DFT results

Compound & Space group & Case & Theory & Remark & Result & experiment \\
\hline
TaSi & Pnma & - & HSE06 & doubtful: it includes the strain energy of another functional's geometry & formation energy -0.47 eV per atom & - \\
scheelite-type BaMoO4 & I41/a & - & GGA-PBEsol & doubtful & electron effective mass 2.34 electron masses & - \\
GaSb-I & - & - & LDA (VWN) & - & calculated band gap 0.00 eV & band gap 0.67 eV (direct) \\
Fe$_{2}$CoAl$_{2}$Ga$_{2}$ & Cmm2 & superlattice, 2/2 stacking & GGA-PBEsol & doubtful: the average over energy may be far from the value at the Fermi level itself, and can even change the other way & density of states within about 0.4 eV of the Fermi level 0.725 states/eV per atom & - \\
Hf$_{2}$TaNbMn$_{4}$ & P4/mmm & superlattice, 1/1 stacking & r²SCAN & - & volume 14.8 Å³ per atom & - \\
LaIr$_{2}$AsSi & I4mm & - & vdW-DF3-opt1 & - & calculated band gap 0.00 eV & - \\
MnNiN & P2/m & superlattice, 1/1 stacking & GGA-PBEsol & - & magnetic moment 0.51 μB per atom & - \\
TiGeO4 & Cmmm & 1 + 1 superlattice & HSE06 & - & mean distance from Ti to its 6 nearest neighbours 1.944 Å & - \\
FeNiZn$_{4}$Ag$_{2}$ & P4/mmm & - & GGA-PBEsol & - & magnetic moment 0.26 μB per atom & - \\
Cu2ScAlO4 & R-3m & 1 + 1 superlattice & BLYP & - & shear modulus (Hill average) 52.17 GPa; Young's modulus (Hill average) 138.2 GPa; elastic constant C11 192.1 GPa; elastic constant C12 66.10 GPa; elastic constant C13 82.80 GPa; elastic constant C33 410.1 GPa & - \\
NiGe & P6/mmm & - & r²SCAN & - & formation energy -0.18 eV per atom & - \\
ScCoBC & Pmm2 & superlattice, 3/3 stacking & rVV10 & - & calculated band gap 0.00 eV & - \\
Pd2Pt2NiCu3 & P4mm & 1 + 1 superlattice & LDA & - & formation energy -0.07 eV per atom & - \\
HfCo4Zn & F-43m & - & SevenNet-l3i5 (machine-learned potential) & - & formation energy -0.29 eV per atom & - \\
galena (PbS) & Fm-3m & - & LDA & - & volume 24.9 Å³ per atom & volume 25.91 Å³/atom (150 K, diffraction) \\
ordered InSe$_{0.5}$S$_{0.5}$ & - & nanosheet, parallel-stacked bilayer with S in the hollow position & HSE06@PBE & doubtful & ionization energy 6.08 eV & - \\
ScAgCuIn & F-43m & - & HSE06 & - & density of states within about 0.4 eV of the Fermi level 0.295 states/eV per atom; shear modulus (Hill average) 37.25 GPa; Young's modulus (Hill average) 98.75 GPa; elastic constant C11 114.8 GPa; elastic constant C12 83.99 GPa; elastic constant C44 66.33 GPa & - \\
post-perovskite CaIrO$_{3}$ & - & - & r²SCAN & - & formation energy -1.90 eV per atom & - \\
Sr$_{2}$La$_{2}$LiCuS$_{2}$Te$_{4}$ & C2/m & superlattice, 2/2 stacking & HSE06 & doubtful: differences from other cells or methods may come from unequal k-meshes, smearings or other settings & calculated band gap 1.54 eV & - \\
ordered PdAl$_{0.5}$Ga$_{0.5}$ & P4/mmm & superlattice, 3/3 stacking & LDA & - & density of states within about 0.4 eV of the Fermi level 0.342 states/eV per atom & - \\
PbAt2 & - & sheet & GGA-PBEsol & - & ionization energy 5.88 eV & - \\
C54 TiGe$_{2}$ & - & - & SCAN & - & density of states within about 0.4 eV of the Fermi level 0.358 states/eV per atom & - \\
Sc$_{6}$Ru$_{4}$FeCo & Pmma & superlattice, 2/2 stacking & HSE06 & - & calculated band gap 0.00 eV & - \\
IrRhCo$_{8}$ & P2$_{1}$/m & superlattice, 2/2 stacking & r²SCAN & - & density of states within about 0.4 eV of the Fermi level 0.897 states/eV per atom; spin polarisation near the Fermi level -61.76 %; largest spin moment on one atom 1.942 μB & - \\